Calculated properties

r2SCANh predicts that Y₂O₂Se (P3̄m1) has a formation energy per atom of -3.46 eV atom⁻¹.
r2SCAN+U predicts that CoPO₄ (I4̄) has a formation energy per atom of -1.89 eV atom⁻¹.
r2SCAN+rVV10 predicts that Li2Mn3Te4 (I-42m) has a formation energy per atom of -0.75 eV atom⁻¹.
r²SCAN gives BaSi(BO₃)₂ (R3̄) a formation energy per atom of -2.88 eV atom⁻¹.
In experiments on RhGe (Pnma), the formation enthalpy is -110 kJ/mol, or -0.59 eV per atom (by direct synthesis calorimetry). r²SCAN predicts that FeSi-type RhGe has a formation energy per atom of -0.49 eV atom⁻¹.
r2SCAN0 gives SrTiF₆ (Fm3̄m) a formation energy per atom of -4.03 eV atom⁻¹.
GGA-PBE predicts that Li5Mo3Ir7 (P3m1) has a formation energy per atom of -0.16 eV atom⁻¹.
GGA-PBE predicts that K2InIO6 (Fm-3m) has a formation energy per atom of -1.03 eV atom⁻¹.
r2SCAN+U predicts that FeMoO₃ (Pnma) has a formation energy per atom of -1.75 eV atom⁻¹.
r²SCAN predicts that Ta₅B₃N (P2₁/m) has a formation energy per atom of -0.89 eV atom⁻¹.
In the lab, NaMgF3 (Pnma) shows a formation enthalpy of -1702 kJ/mol (powder, 298 K, precipitation calorimetry). r²SCAN predicts that NaMgF₃ (P2₁3) has a formation energy per atom of -3.45 eV atom⁻¹.
GGA-PBE gives Sr₂SiS₄ (Ama2) a formation energy per atom of -1.58 eV atom⁻¹.
r²SCAN predicts that La₅Bi₃ (P6₃/mcm) has a formation energy per atom of -1.00 eV atom⁻¹.
As measured, Cs2CrO4 (Pnma) has a formation enthalpy of -341.57 kcal/mol (298 K). r²SCAN gives Cs₂CrO₄ (P2₁/m) a formation energy per atom of -2.14 eV atom⁻¹.
Experimentally, VO (face-centred cubic, Fm-3m) has a formation enthalpy of -431.8 kJ/mol (298 K). r2SCAN+U+rVV10 predicts that VO (Cmc2₁) has a formation energy per atom of -2.11 eV atom⁻¹.
r²SCAN gives NH₄(HF)₂F (Imm2) a formation energy per atom of -1.24 eV atom⁻¹.